PBEsol run on tetragonal AgBGeS4 (No. 82) finished: V/N = 19.4 A^3/atom
HSE06 run on tetragonal Li8Mg (No. 139) finished: V/N = 20.5 A^3/atom
MS0 run on tetragonal MoNb7 (No. 123) finished: V/N = 17.4 A^3/atom
MACE-MPA-0 (machine-learned potential) run on Mn5Ga2Ge (I-4m2), +1% biaxial strain in the (001) plane (remark: not the ground state) finished: V/N = 13.2 A^3/atom
r²SCAN run on rhombohedral Al4Si3GeO14 (No. 166) finished: V/N = 8.6 A^3/atom
MACE-MPA-0 (machine-learned potential) run on L12 Cu3Au finished: V/N = 13.6 A^3/atom [lab value: volume = 13.08 Å³/atom (diffraction)]
PET-MAD-S 1.6 (machine-learned potential) run on tetragonal Pd2BaSb2 (No. 139), +2.4% uniaxial strain parallel to [100] finished: V/N = 25.1 A^3/atom
rVV10 run on triclinic C13H12N2O2 (No. 2), (001)-plane biaxial strain: +1.6% finished: V/N = 9.3 A^3/atom [lab value: unstrained C13H12N2O2 (P-1): volume = 10.06 Å³/atom (298 K, diffraction)]
vdW-DF-C09 run on orthorhombic Al6CuIr2Pt3 (No. 65) finished: V/N = 14.0 A^3/atom
vdW-DF2 run on tetragonal BiGaCo2Nb2 (No. 122) finished: V/N = 18.6 A^3/atom
HISS run on trigonal GaCoMoC (No. 164) finished: V/N = 11.3 A^3/atom
rVV10 run on rhombohedral Pt2VS6 (No. 148), ferromagnetic configuration finished: V/N = 19.0 A^3/atom
LDA run on BaZnSi (P63/mmc) finished: V/N = 25.2 A^3/atom [lab value: volume = 26.90 Å³/atom (diffraction)]
r²SCAN run on monoclinic Ag2Ba2S2Se (No. 12) finished: V/N = 28.5 A^3/atom
PBEsol run on trigonal InAgS2 (No. 156) finished: V/N = 24.1 A^3/atom [lab value: InAgS2 (R-3m): volume = 19.76 Å³/atom (diffraction)]
CHGNet 0.3.0 (machine-learned potential) run on RbPrSe2 (R-3m), at 1.5 GPa finished: V/N = 32.4 A^3/atom [lab value: RbPrSe2 (R-3m) at ambient pressure: volume = 32.34 Å³/atom (153 K, diffraction)]
r²SCAN run on Sr2AgZn2Sb3 (P63/mmc), at 0.5 GPa finished: V/N = 27.8 A^3/atom
PBEsol run on Ti6Y2N (P-3m1), at 4.5 GPa finished: V/N = 17.3 A^3/atom
PET-OMAD-S (machine-learned potential) run on AgCuAl2Se4 (Amm2) finished: V/N = 22.6 A^3/atom
PET-OMat-S (machine-learned potential) run on tetragonal CoAg2SiTe4 (No. 121) finished: V/N = 29.6 A^3/atom
PBEsol run on TaNbWMo (P4/nmm) finished: V/N = 16.4 A^3/atom
r²SCAN run on tetragonal ScLuSi (No. 139), (001)-plane biaxial strain: -2% finished: V/N = 21.1 A^3/atom
PET-OMat-S (machine-learned potential) run on kyanite (Al2SiO5), -1.5% uniaxial strain parallel to [010] finished: V/N = 9.4 A^3/atom [lab value: unstrained Al2SiO5 (P-1): volume = 9.17 Å³/atom (diffraction)]
PBEsol run on MoCo (Pm-3m) (remark: not the ground state) finished: V/N = 13.0 A^3/atom
PBEsol run on NaAg3VTe4 (P-43m) finished: V/N = 30.3 A^3/atom
PBEsol run on ZrMn2Ga3 (P4/mmm) finished: V/N = 14.7 A^3/atom
PBEsol run on tetragonal MgNaSb (No. 129), -2% uniaxial strain parallel to [110] finished: V/N = 26.8 A^3/atom [lab value: unstrained MgNaSb (P4/nmm): volume = 27.57 Å³/atom (diffraction)]
PBEsol run on rhombohedral TbNaSe2 (No. 166), (11-20)-plane biaxial strain: +1.5% finished: V/N = 25.7 A^3/atom
BLYP+D3 run on SeOCl2 (P21/m), at 1.5 GPa finished: V/N = 21.7 A^3/atom
SevenNet-l3i5 (machine-learned potential) run on monoclinic Hg2Pb3S5 (No. 12) finished: V/N = 25.5 A^3/atom
r²SCAN run on Ba3Lu2Se6 (I4/mmm) finished: V/N = 33.1 A^3/atom
r²SCAN run on rhombohedral ZnPdPt2Mg4 (No. 166) finished: V/N = 15.8 A^3/atom